Compound	Symmetry	Case	Functional	Remark	Theoretical band-gap energy [eV]	measured
alpha-tin	Fd-3m	+1% biaxial strain parallel to (001), zero out-of-plane strain	PBEsol+D3(BJ)	-	0.00	unstrained Sn (α (gray tin), Fd-3m): band gap = 0.0 eV (zero-gap)
NbCuRhAl	P4mm	-	DFT-PBEsol	-	0.00	-
K2CaMgF6	Fm-3m	-	HSE06@PBE	-	9.00	-
NaI	Fm-3m	-	DFT-HSE06	-	4.87	band gap = 5.9 eV (rock salt, mostly low-temperature values)
CsCl-type ZrOs	-	-	revTPSS	-	0.00	band gap = 0 eV (a metal, no gap)
delafossite AgInO2	R-3m	+1% biaxial strain in the (0001) plane	DFT-PBEsol	-	0.29	unstrained AgInO2 (R-3m): optical gap = 1.9 eV (optical onset)
Sr2CaNBi	P4/mmm	-	PBE0	-	1.22	-
Li2O	Fm-3m	at 6 GPa	HSE06@PBE	-	6.81	Li2O (Fm-3m) at ambient pressure: optical gap = 6.6 eV (optical absorption)
ordered Ta0.5Nb0.5N	P4/mmm	at the lattice parameters of TaNbC2	DFT-r2SCAN	-	0.00	-
CaMg2Bi2	P-3m1	P = 2 GPa	GW (G0W0 from PBEsol)	-	1.13	-
antiperovskite Sr3NSb	Pm-3m	-	DFT (LDA)	doubtful: the gap is so narrow that the bands may be crossed or inverted	0.06	band gap = 1.15 eV (powder, diffuse reflectance)
Mo	Im-3m	+4.5% shear strain between [110] and [001]	PW91	-	0.00	unstrained Mo (Im-3m): band gap = 0 eV (a metal, no gap)
CsK2Bi	Fm-3m	-	AM05	-	0.39	-
cubic potassium bismuthide	Fm-3m	at the lattice parameters of K3Sb	HSE06@PBE	-	0.99	-
HfRu3	Pm-3m	-	DFT-PBEsol	-	0.00	-
half-Heusler HfPtGe	F-43m	-	DFT-PBEsol	-	1.15	-
Nb3Au	Pm-3n	-	rSCAN	-	0.00	band gap = 0 eV (a metal, no gap)
rock-salt potassium iodide	-	-	DFT (LDA)	-	3.87	band gap = 6.34 eV (rock salt, mostly low-temperature values)
CdZnSe2	P-4m2	-3% uniaxial strain along [001], other dimensions held	GLLB-SC	-	1.88	unstrained CdZnSe2 (alloy, F-43m): band gap = 2.1 eV (experimental value quoted from Adachi's 2009 compilation)
rock-salt calcium selenide	Fm-3m	(001) in-plane biaxial strain of +1.2%	GLLB-SC	-	4.04	unstrained CaSe (NaCl type, Fm-3m): band gap = 3.85 eV (single crystal, 2 K, indirect, X conduction band to Γ valence band)
TaIr2Al	P4/mmm	-	DFT-PBEsol	-	0.00	-
cubic cadmium fluoride	-	(001) in-plane biaxial strain of -1.6%	DFT-PBEsol	-	2.91	unstrained CdF2 (cubic fluorite, Fm-3m): band gap = 8.0 eV
fcc silver	-	P = 1.5 GPa	DFT-PBEsol	-	0.00	Ag (Fm-3m) at ambient pressure: band gap = 0 eV (a metal, no gap)
3C-silicon carbide	F-43m	-	RPBE	-	1.37	band gap = 2.36 eV (3C, 298 K)
ordered Ga0.5Al0.5N	R3m	uniaxial strain ∥ [1-100]: -0.5%	HSE06@PBE	-	4.00	-
BaHgO2	R-3m	-1.5% biaxial strain in the (0001) plane	PBE0@PBE	-	4.64	-
NaCl-type potassium bromide	-	-	DFT-PBE	-	4.31	band gap = 7.5 eV (rock-salt, approximate)
ruthenium diselenide	Pnnm	-	PBE0	doubtful: the step to a band edge, which was taken from another method's bands, may not hold here	2.01	RuSe2 (Pa-3): band gap = 0.9 eV
rock-salt magnesium selenide	-	-	HSE06@PBE	-	2.71	MgSe (zinc blende, F-43m): band gap = 4.05 eV (300 K)
TiWRuAl	F-43m	-	optB88-vdW	-	0.00	-
potassium fluoride	Fm-3m	-	DFT-HSE06	-	8.36	band gap = 10.7 eV (rocksalt)
Nb3ZrN4	P-6m2	-	DFT-r2SCAN	-	0.00	-